Simulation summary

Crystal, Space group, System, Method, Remark, Calculated band-gap energy [eV], experiment
La-Ag compound LaAg, "Pm-3m, cubic", -, PW91, -, 0.00, "band gap = 0 eV (a metal, no gap)"
W-Cu compound WCu, "P4/nmm, tetragonal", "(100) face, 4.8 Å thick film", PBEsol, -, 0.00, -
BiSbSe2Te, "C2/m, monoclinic", "nanosheet, 1-layer", PBE0@PBE, -, 1.97, "bulk BiSbSe2Te (phase not stated): band gap = 0.3 eV (single crystal, approximate, bulk gap of topological insulator)"
magnesium zinc oxide MgZnO2, "P-4m2, tetragonal", -, PBE+U, -, 2.27, "MgZnO2 (alloy, P63mc): band gap = 4.5 eV (film)"
zinc selenide ZnSe, -, "(10-10)-oriented film, around 10 Å in thickness", HSE06, -, 2.85, -
Al2BIn3N6, "P31m, trigonal", -, PW91, -, 0.80, -
(001) MoPt2-type Pt2V surface, -, 12.6 Å thick film, r²SCAN+rVV10, -, 0.00, -
strontium zirconium titanium oxide Sr2ZrTiO6, "P4/mmm, tetragonal", -, PBEsol, -, 2.37, -
In2Bi, P63/mmc, -, LDA, -, 0.00, -
hafnium titanium tin oxide Hf2TiSnO8, "Immm, orthorhombic", -, PBEsol, -, 1.90, -
(111) fluorite-type CoSi2 surface, -, 9.2 Å thick film, PW91, -, 0.00, -
KTlAg6Se4, Cm, -, HSE03, -, 0.98, -
Ga2STe, "R3m, rhombohedral", -, HSE06@PBE, -, 1.13, -
(111) Cr surface, "Im-3m, cubic", 5.7 Å thick film, LDA (VWN), doubtful, 0.00, "bulk Cr (Im-3m): band gap = 0 eV (a metal, no gap)"
BaSrHfTiO6, F-43m, -, PBE, -, 2.44, -
S3SeW2, "Pm, monoclinic", "nanosheet, 3 layers thick", vdW-DF-cx, -, 1.07, -
GeO6Si2, "C222, orthorhombic", -, r²SCAN, -, 5.36, -
LaSi2, Fddd, -, rSCAN, -, 0.00, "LaSi2 (C_c): band gap = 0 eV (a metal, no gap)"
CHfN2Ti2, "P-3m1, trigonal", -, LDA, -, 0.00, -
Cr-Au compound CrAu4, "I4/m, tetragonal", "(110) face, 4.6 Å thick film", PW91, -, 0.00, -
Al3GaAs4, P-43m, -, HSE06, -, 1.92, "Ga0.25Al0.75As (alloy, F-43m): band gap = 2.0 eV (300 K, indirect, Schottky barrier photoresponse)"
aluminum indium selenide AlIn3Se4, "P1, triclinic", "nanosheet, 4 layers thick", rVV10, -, 1.13, -
(010) polar orthorhombic HfO2 surface, "Pca21, orthorhombic", 10.1 Å thick film, rSCAN, -, 3.94, bulk HfO2 (phase not stated): band gap = 5.8 eV (approximate)
Pb3STe2, "Fmmm, orthorhombic", -, PBE0@PBE, -, 1.19, -
gallium nitride GaN, -, "(10-10) face, 8.4 Å thick film", HSE06@PBE, -, 2.65, "bulk GaN (2H, P63mc): band gap = 3.39 eV (direct)"
(0001) trigonal Te surface, -, 9.9 Å thick film, HSE06+D3(BJ), -, 0.00, bulk Te (P3121): band gap = 0.33 eV (298 K)
Hf2N2S, "P63/mmc, hexagonal", -, PBE, -, 0.90, -
Cd2GeO12Sn3Zn2, "R3, rhombohedral", -, HSE06, -, 3.03, -
cesium oxide Cs2O, "R-3m, rhombohedral", "(11-20) face, 4.3 Å thick film", LDA, -, 0.84, bulk Cs2O (R-3m): band gap = 2.0 eV
SnPtS2Se2, P2/m, "sheet, 2 layers", HSE06@PBE, -, 1.56, -
scandium gallium aluminum nitride Sc2GaAlN4, "P3m1, trigonal", "(11-20) face, 8.3 Å thick film", HSEsol, -, 3.15, -
(11-20) AlAsInP surface, "R3m, rhombohedral", 8.1 Å thick film, PBEsol, -, 1.26, -